{"formula": "titanium palladium silicide (TiPdSi₂)", "sg": "No. 11", "xc": "PBEsol", "cell volume per atom [Å3/atom]": 14.7}
{"formula": "scandium indium aluminum oxide (ScIn₂AlO₆)", "sg": "No. 146", "xc": "PBEsol", "cell volume per atom [Å3/atom]": 11.2}
{"formula": "epsilon-Fe₃Ge", "xc": "PET-OMat-S (machine-learned potential)", "cell volume per atom [Å3/atom]": 11.9, "measured": "volume = 12.21 Å³/atom (diffraction)"}
{"formula": "W₂Nb₂S₃Se₄Te", "sg": "No. 8", "xc": "rev-vdW-DF2", "cell volume per atom [Å3/atom]": 20.9}
{"formula": "gallium aluminum indium hydride (GaAlInH₉)", "sg": "No. 156", "xc": "PET-MAD-S 1.6 (machine-learned potential)", "cell volume per atom [Å3/atom]": 11.4}
{"formula": "indium gallium selenide (In₃Ga₅Se₈)", "sg": "No. 8", "xc": "PBE+D3(BJ)", "cell volume per atom [Å3/atom]": 26.3}
{"formula": "Co₅Ag₂ intermetallic", "sg": "No. 12", "xc": "PBE", "cell volume per atom [Å3/atom]": 13.0}
{"formula": "Zn₂TeSe", "sg": "No. 115", "xc": "PBE", "cell volume per atom [Å3/atom]": 26.7}
{"formula": "In2GaAl2As5", "sg": "R3m", "xc": "PET-OMat-S (machine-learned potential)", "cell volume per atom [Å3/atom]": 25.9}
{"formula": "KTiZr2O6", "sg": "Amm2", "xc": "PBEsol", "cell volume per atom [Å3/atom]": 19.0}
{"formula": "Sn₃GeO₈", "sg": "No. 10", "xc": "rigid-ion Morse (force field)", "cell volume per atom [Å3/atom]": 11.3}
{"formula": "K₃RbSe₂Br₆Cl₆", "sg": "No. 160", "xc": "r2SCAN+D3(BJ)", "cell volume per atom [Å3/atom]": 29.0}